{"compound": "hexagonal La2O3", "space_group": "P-3m1", "system": "-1.6% (0001) biaxial strain", "method": "DFT (PBE)", "lowest optical phonon at the zone centre (negative if imaginary) [cm⁻¹]": 98.60}
{"compound": "rhombohedral CaTiNP", "space_group": "R3m", "method": "PET-OMAD-S (machine-learned potential)", "elastic constant C44 [GPa]": 99.42, "Poisson's ratio (Hill average)": 0.291, "longitudinal speed of sound in a polycrystal [km/s]": 7.343, "transverse speed of sound in a polycrystal [km/s]": 3.984, "elastic Debye temperature [K]": 543.5}
{"compound": "monoclinic Mo3Fe3GaGe", "space_group": "Pm", "method": "r2SCAN meta-GGA", "net moment [μB per atom]": 0.88}
{"compound": "cubic InP", "space_group": "F-43m", "system": "sheared by +3.6% between the [110] and [001] axes", "method": "DFT (PBEsol)", "energy relative to the unstrained cell [meV/atom]": 4.486, "shear stress [GPa]": 1.577}
{"compound": "MgZnO2", "space_group": "Pmn21", "system": "at 5 GPa", "method": "HSE06@PBE", "computed smallest direct gap [eV]": 3.791, "lab value": "MgZnO2 (alloy, P63mc): band gap = 4.5 eV (film)"}
{"compound": "ZrGeO4", "space_group": "Pmmm", "method": "DFT (PBE)", "mean electron mass [electron masses]": 0.26}
{"compound": "tetragonal Ge2Si", "space_group": "I4/mmm", "method": "PET-OMAD-S (machine-learned potential)", "energy of formation [eV per atom]": 0.34}
{"compound": "Mn2SnS4", "space_group": "Cmmm", "method": "DFT (PBEsol)", "largest spin moment on one atom [μB]": 4.066}
{"compound": "hexagonal Cu6ZnGe", "space_group": "P-6m2", "system": "-0.8% (0001) biaxial strain", "method": "DFT (PBE)", "density of states within about 0.2 eV of the Fermi level [states/eV per atom]": 0.296}
{"compound": "bcc Co", "method": "DFT (PBEsol)", "net moment [μB per atom]": 1.74, "lab value": "saturation moment per atom = 1.41 μB (bcc)"}
{"compound": "InSbTe3", "system": "isolated sheet", "method": "DFT (PBEsol)", "lattice constant a [Å]": 4.240, "mean distance to the nearest neighbour [Å]": 2.960, "height between the outermost atoms [Å]": 7.067, "shortest distance from Sb to its first shell of neighbours [Å]": 2.976, "longest distance from Sb to its first shell of neighbours [Å]": 3.130}
{"compound": "hexagonal MgCo6Ge3Si3", "space_group": "P-6m2", "system": "at a pressure of 6 GPa", "method": "DFT (PBE)", "computed band gap [eV]": 0.00}
{"compound": "orthorhombic In2GaAs3", "space_group": "Imm2", "method": "DFT (PBEsol)", "lattice constant a [Å]": 4.197, "lattice constant b [Å]": 12.61, "lattice constant c [Å]": 5.961, "density [g/cm³]": 5.519, "mean distance to the nearest neighbour [Å]": 2.516}
{"compound": "rhombohedral ordered Cd0.2Zn0.8Se", "space_group": "R3m", "method": "DFT (PBEsol)", "hole mass (harmonic mean over directions) [m_e]": 0.272}
{"compound": "V3Se4", "system": "isolated sheet", "method": "DFT (PBEsol)", "density of states within about 0.2 eV of the Fermi level [states/eV per atom]": 0.977, "spin polarisation near the Fermi level [%]": 79.64, "largest spin moment on one atom [μB]": 1.953}
{"compound": "trigonal ordered Si0.75Ge0.25", "space_group": "P3m1", "system": "at a pressure of 1.5 GPa", "method": "MACE-MPA-0 (machine-learned potential)", "volume [Å³ per atom]": 20.8}
{"compound": "cubic AuCd", "space_group": "Pm-3m", "system": "using the AuZn cell parameters", "method": "DFT (PBE)", "computed band gap [eV]": 0.00}
{"compound": "Cs6ZnSnSe6", "space_group": "Cm", "method": "PET-OMat-S+D3(BJ) (machine-learned potential)", "volume [Å³ per atom]": 40.3}
{"compound": "multilayer Ti3C2 MXene", "method": "AM05", "density of states within about 0.2 eV of the Fermi level [states/eV per atom]": 0.359}
{"compound": "trigonal In2AlSb2As", "space_group": "P3m1", "method": "SevenNet-0 (machine-learned potential)", "elastic constant C44 [GPa]": 12.97, "Poisson's ratio (Hill average)": 0.354, "Vickers hardness (empirical estimate) [GPa]": 2.068, "longitudinal speed of sound in a polycrystal [km/s]": 3.500, "transverse speed of sound in a polycrystal [km/s]": 1.663, "elastic Debye temperature [K]": 175.2}
{"compound": "ordered WTe1.5S0.5", "system": "isolated sheet, strained -1.5% along both in-plane axes", "method": "DFT (PBEsol)", "mean distance to the nearest neighbour [Å]": 2.545, "height between the outermost atoms [Å]": 3.795, "shortest distance from W to its first shell of neighbours [Å]": 2.387, "longest distance from W to its first shell of neighbours [Å]": 2.712}
{"compound": "Ga4Al2P3As3", "space_group": "Cm", "method": "mBJ", "hole mass (harmonic mean over directions) [m_e]": 0.298}
{"compound": "orthorhombic AlBAs2", "space_group": "Amm2", "method": "r²SCAN+D3(BJ)", "computed band gap [eV]": 0.00}
{"compound": "trigonal ordered Ge0.625Si0.375", "space_group": "P3m1", "system": "uniaxial strain ε = -2.4% along [11-20]", "method": "DFT-LDA", "remark": "without LO-TO splitting", "top optical phonon [cm⁻¹]": 492}
{"compound": "tetragonal TlNiSb2", "space_group": "P-4m2", "method": "vdW-DF-cx", "bulk modulus [GPa]": 45}
{"compound": "rutile MoO2", "space_group": "P42/mnm", "method": "MACE-MPA-0 (machine-learned potential)", "elastic constant C44 [GPa]": 66.82, "Poisson's ratio (Hill average)": 0.359}
{"compound": "1T-ZrSe2", "system": "using the SnSe2 cell parameters", "method": "mBJ", "computed band gap [eV]": 0.60, "lab value": "unstrained ZrSe2 (1T, P-3m1): band gap = 1.1 eV"}
{"compound": "hexagonal Li2TiMoO4", "space_group": "P-6m2", "system": "using the Li2HfMoO4 cell parameters", "method": "DFT (PBEsol)", "net moment [μB per atom]": 0.04}
{"compound": "orthorhombic BiNbZr2H6", "space_group": "Amm2", "system": "at a pressure of 1.5 GPa", "method": "LAK", "density of states within about 0.2 eV of the Fermi level [states/eV per atom]": 0.357}
{"compound": "MgSn5O6", "space_group": "P4mm", "system": "+1.5% biaxial strain in the (001) plane", "method": "rev-vdW-DF2", "energy relative to the unstrained cell [meV/atom]": 3.806, "mean in-plane stress, positive in tension [GPa]": 2.357}
{"compound": "D0a MoNi3", "method": "r2SCAN meta-GGA", "energy of formation [eV per atom]": -0.06}
{"compound": "hexagonal AlCu", "space_group": "P-6m2", "system": "+2.4% (0001) biaxial strain", "method": "vdW-DF2", "volume [Å³ per atom]": 15.0, "lab value": "unstrained AlCu (C2/m): volume = 14.03 Å³/atom (diffraction)"}